compound; symmetry; case; observed; theory; remark; result
orthorhombic TaNb2Au6Al3; Cmmm, no. 65; -; -; DFT-r2SCAN; -; V/N 16.7 Å3/atom
cubic NbNi5; F-43m, no. 216; at p = 2 GPa; -; DFT-r2SCAN; -; "unit cell dimension a 6.511 Å; calculated density 9.299 g/cm^3; avg. NN distance rNN 2.427 Å; minimum distance from Nb to its nearest neighbors 2.700 Å; longest Nb–neighbour distance in the first coordination sphere 2.819 Å; relative volume variation -0.835 %"
trigonal AlB2N2P; P3m1, no. 156; -; -; HSE06+D3(BJ); -; "electronic DOS in a window of about ±0.4 eV centered on the Fermi energy 0.050 states/eV per atom; Voigt–Reuss–Hill shear modulus 55.41 GPa; VRH Young's modulus 140.6 GPa; c11 532.3 GPa; c12 151.9 GPa; c13 4.12 GPa"
rock salt InAs; Fm-3m, no. 225; [110] axis strained by -4.5%, remaining dimensions unchanged; -; optB88-vdW; -; "electronic DOS in a window of about ±0.2 eV centered on the Fermi energy 0.587 states/eV per atom; average vF 7.951 10⁵ m/s; stress along the uniaxial loading direction (positive for tension) -5.122 GPa"
tetragonal AgScSe2; I-42d, no. 122; -; -; MS2; -; directionally averaged hole effective mass (harmonic mean) 1.424 m0
tetragonal CaRhSi3; I4mm, no. 107; in the unit cell of CaRhGe3; -; DFT-r2SCAN; -; "avg. NN distance rNN 2.590 Å; mean distance between the Si site and its first-shell neighbors 2.541 Å"
tetragonal La2MgZnN; P4/mmm, no. 123; -; -; DFT-r2SCAN; -; V/N 22.7 Å3/atom
trigonal ordered RbLaS0.5Se1.5; P3m1, no. 156; -; -; SevenNet-0+D3(BJ) (machine-learned potential); -; V/N 32.4 Å3/atom
body-centered tetragonal In; -; +1.5% biaxial strain parallel to (100); unstrained In (I4/mmm): volume 25.49 Å³/atom (diffraction); rev-vdW-DF2; -; V/N 27.3 Å3/atom
MgZnSn2As4; I-4; +2% biaxial strain in the (100) plane, other dimensions held; -; DFT-HSE06; -; theoretical VBM–CBM gap 0.72 eV
monoclinic ordered Rb0.5K0.5TlBr2; P2/m, no. 10; -; -; DFT-PBEsol; -; E_f -1.37 eV per atom
MgAg2SiSe4; I-42m; -; -; PET-MAD-S 1.6 (machine-learned potential); -; wavenumber of the lowest-lying optical phonon at the Brillouin zone centre (negative if imaginary) 45.14 1/cm
tetragonal VNi2Al3; P4/mmm, no. 123; -; -; DFT-PBEsol; -; E_f -0.51 eV per atom
hexagonal BN; -; +1.5% shear deformation between [1-100] and [0001]; unstrained BN (hexagonal layered (h-BN), P63/mmc): highest zone-centre phonon 1365 cm⁻¹ (powder, Raman spectroscopy); vdW-DF3-opt2; "doubtful: the differences between the cells may be largely numerical noise or rounding; without LO-TO splitting"; highest phonon wavenumber at q = 0 (without LO–TO splitting) 1348 1/cm
tetragonal Ti2Co; I4/mmm, no. 139; at p = 8 GPa; -; PET-OMat-S (machine-learned potential); without LO-TO splitting; highest phonon wavenumber at q = 0 (without LO–TO splitting) 356 1/cm
rhombohedral Ba2PI; R3m, no. 160; -; -; PET-OMAD-S (machine-learned potential); without LO-TO splitting; highest phonon wavenumber at q = 0 (without LO–TO splitting) 207 1/cm
tetragonal BeCdO2; I-42d, no. 122; at p = 6 GPa; -; DFT-HSE06; -; theoretical VBM–CBM gap 3.02 eV
tetragonal VRuPt2; P4/mmm, no. 123; -; -; WC; -; theoretical VBM–CBM gap 0.00 eV
monoclinic ordered Y2Hf0.5Zr0.5N3; C2/m, no. 12; -; -; PET-MAD-S 1.6 (machine-learned potential); without LO-TO splitting; highest phonon wavenumber at q = 0 (without LO–TO splitting) 559 1/cm
orthorhombic Rb2PdSe2; Immm, no. 71; -; -; SevenNet-l3i5 (machine-learned potential); -; V/N 30.7 Å3/atom
rhombohedral ZnAl2HfO6; R3, no. 146; -; -; MACE-MPA-0 (machine-learned potential); -; "Voigt–Reuss–Hill shear modulus 81.57 GPa; VRH Young's modulus 211.2 GPa; c11 335.2 GPa; c12 153.8 GPa; c13 87.12 GPa; c33 249.7 GPa"
monoclinic Tl2HSBr; P2_1/m, no. 11; -; -; HLE17; -; directionally averaged hole effective mass (harmonic mean) 1.161 m0
trigonal RbRhS2; P-3m1, no. 164; -; -; RPA@r²SCAN; -; E_f -0.93 eV per atom
monoclinic ordered In0.5Ga0.25Al0.25Te; C2, no. 5; -; -; DFT-PBEsol; -; V/N 31.7 Å3/atom
Al3N2P; P3m1; +3% shear strain between [0001] and [11-20]; -; DFT (LDA); -; electronic DOS in a window of about ±0.4 eV centered on the Fermi energy 0.056 states/eV per atom
orthorhombic Ca3Ag2; Immm, no. 71; -; -; HISS; -; electronic DOS in a window of about ±0.2 eV centered on the Fermi energy 0.555 states/eV per atom
orthorhombic CaAuAg; Imma, no. 74; -; -; DFT-HSE06; -; electronic DOS in a window of about ±0.2 eV centered on the Fermi energy 0.468 states/eV per atom
MgTiRhIn; F-43m; -; -; GLLB-SC; -; average electron effective mass 1.15 m0
CsBC; P-6m2; -; -; DFT-PBEsol; doubtful; "c12 95.26 GPa; Hill-averaged Poisson ratio 0.199"
tetragonal LaScSe2; P4/mmm, no. 123; -; -; DFT-HSE06; -; theoretical VBM–CBM gap 0.00 eV
orthorhombic LaPt2ZnAg; F222, no. 22; -; -; r²SCAN+D3(BJ); -; "electronic DOS in a window of about ±0.4 eV centered on the Fermi energy 0.396 states/eV per atom; formation energy referenced to the I4/mmm phases of LaPt2Zn2 and LaPt2Ag2 33.01 meV/atom"
monoclinic Cs2HfCl4Br2; C2/m, no. 12; +2% biaxial strain parallel to (100); -; DFT-r2SCAN; -; "unit cell dimension a 12.81 Å; lattice parameter b 7.580 Å; c-axis lattice parameter 6.313 Å; calculated density 4.043 g/cm^3; avg. NN distance rNN 2.772 Å; minimum distance from Br to its nearest neighbors 2.626 Å"